First-principles data

## Ba2LaTaO6 in R-3, -2% isotropic strain within the (0001) plane
PET-OMat-S (machine-learned potential) results
cell volume per atom: 16 Å³ per atom

## MoCoNiSi6 in I4mm, +3% isotropic strain within the (001) plane
PBE results
cell volume per atom: 14 Å³ per atom

## Co2Si-type dinickel germanide, -0.75% isotropic strain within the (001) plane
PBEsol results
cell volume per atom: 12 Å³ per atom

## Al4GaN5 in R3m, -1.6% biaxial strain in the (0001) plane
PET-MAD-S 1.6 (machine-learned potential) results
cell volume per atom: 10 Å³ per atom

## ScBiAl2O6 in R3, +0.8% [1-100] uniaxial strain
PBE results
cell volume per atom: 11 Å³ per atom

## Ca3AlN3 in P4/mmm
MACE-MPA-0 (machine-learned potential) results
cell volume per atom: 17 Å³ per atom

## TiW in Cmmm, +1.6% isotropic strain within the (010) plane
EAM (force field) results
cell volume per atom: 17 Å³ per atom

## 4H-germanium carbide
PBEsol results
cell volume per atom: 12 Å³ per atom

## Fe3CoPd4Ni4 in Pmm2, -1.6% isotropic strain within the (001) plane
PBEsol results
cell volume per atom: 12 Å³ per atom

## calcium digermanide (CaGe2) in Cmmm
revTPSS results
cell volume per atom: 23 Å³ per atom

## RbOH in Cmcm, -1% biaxial strain in the (001) plane
PBE results
cell volume per atom: 18 Å³ per atom

## α-quartz silicon dioxide in P3121, +2.25% isotropic strain within the (0001) plane
PET-OMAD-S (machine-learned potential) results
cell volume per atom: 13 Å³ per atom
lab value: unstrained SiO2 (P3221): volume 12.56 Å³/atom (diffraction)

## Cr2CN in P-6m2, +2.4% isotropic strain within the (10-10) plane
PBEsol results
cell volume per atom: 8 Å³ per atom

## PbZnSSe in P3m1
PET-MAD-S 1.6 (machine-learned potential) results
cell volume per atom: 27 Å³ per atom

## AlB5N6 in P3m1
r2SCAN+D3(BJ)-ATM+SOC results
cell volume per atom: 10 Å³ per atom

## Nb2Cr2CN in P4mm, -3% [100] uniaxial strain
PET-OMat-S (machine-learned potential) results
cell volume per atom: 11 Å³ per atom